BCl3 (P63/m, hexagonal) / r2SCAN+D4 / average volume per atom 25.8 Å³ per atom [observed: volume = 26.21 Å³/atom (diffraction)]
YMn6GaGe5 (P-6m2) / r2SCAN / average volume per atom 15.3 Å³ per atom
TiMnGa (P63/mmc, hexagonal) / PBE / average volume per atom 14.6 Å³ per atom
Rb2NaGdCl6 (I4/m, tetragonal) / r2SCAN+rVV10 / average volume per atom 29.2 Å³ per atom
tetragonal InTe (I4/mcm, tetragonal) / PBE / average volume per atom 33.6 Å³ per atom [observed: InTe (Fm-3m): volume = 29.22 Å³/atom (diffraction)]
MgZr2Be2 (P4/mbm, tetragonal) / PBE / average volume per atom 16.9 Å³ per atom
NaCuNb2S4 (P-6m2) / r2SCAN / average volume per atom 17.2 Å³ per atom
Hg3NbF6 (P-31m, trigonal) / r2SCAN+rVV10 / average volume per atom 16.4 Å³ per atom
BiAsI2Br4 (P-1) / r2SCAN+D4 / average volume per atom 36.7 Å³ per atom
Li8Pb2Bi (R-3m, rhombohedral) / r2SCAN / average volume per atom 19.0 Å³ per atom
Mn2Si2O7 (Cm, monoclinic) / r2SCAN+U+rVV10 / average volume per atom 11.0 Å³ per atom
NaLaMnH7 (P-421m, tetragonal) / PBEsol / average volume per atom 9.8 Å³ per atom
Sr3AsS2 (P-62m, hexagonal) / HSEsol / average volume per atom 28.0 Å³ per atom
Ba2RuO3(BO3) (R3m) / r2SCAN / average volume per atom 13.8 Å³ per atom
Ba2ScRuO6 (P4/mmm, tetragonal) / r2SCAN / average volume per atom 13.6 Å³ per atom
CsNaSe (P4/nmm, tetragonal) / r2SCAN / average volume per atom 33.7 Å³ per atom [observed: volume = 33.56 Å³/atom (diffraction)]
MnNi2Be2 (P4mm, tetragonal) / r2SCAN / average volume per atom 9.7 Å³ per atom
Cs5CoCl6F2 (P4/mmm, tetragonal) / r2SCAN / average volume per atom 29.1 Å³ per atom
SbAsS3 (Pnn2, orthorhombic) / r2SCAN+rVV10 / average volume per atom 24.9 Å³ per atom
LaNi4Rh (Cmmm) / r2SCAN / average volume per atom 14.7 Å³ per atom
RbTlTeBr6 (F-43m, cubic) / r2SCAN+rVV10 / average volume per atom 33.2 Å³ per atom
NaAlI4 (P21/c, monoclinic) / r2SCAN+rVV10 / average volume per atom 39.4 Å³ per atom [observed: NaAlI4 (Pnma): volume = 41.29 Å³/atom (diffraction)]
La9Co (P-3m1, trigonal) / r2SCAN / average volume per atom 36.5 Å³ per atom
KLuHgF6 (P-6) / r2SCAN / average volume per atom 13.0 Å³ per atom
Ni2SbTe2 (P63/mmc, hexagonal) / r2SCAN+rVV10 / average volume per atom 20.8 Å³ per atom [observed: volume = 20.63 Å³/atom (diffraction)]
Li3CuC6 (C2/m) / PBE / average volume per atom 9.9 Å³ per atom
KCu5S3 (Pmma, orthorhombic) / r2SCAN+rVV10 / average volume per atom 17.1 Å³ per atom
LuNiAl (Pnma, orthorhombic) / r2SCAN / average volume per atom 17.0 Å³ per atom
CaIr2O4 (P2/m, monoclinic) / r2SCAN+rVV10 / average volume per atom 12.3 Å³ per atom
LaMoO4 (P-1, triclinic) / r2SCAN / average volume per atom 13.7 Å³ per atom
LaMgAl2 (Cmcm) / r2SCAN / average volume per atom 24.8 Å³ per atom
Pd4AuHg2Sn (P4/mmm) / r2SCAN / average volume per atom 17.2 Å³ per atom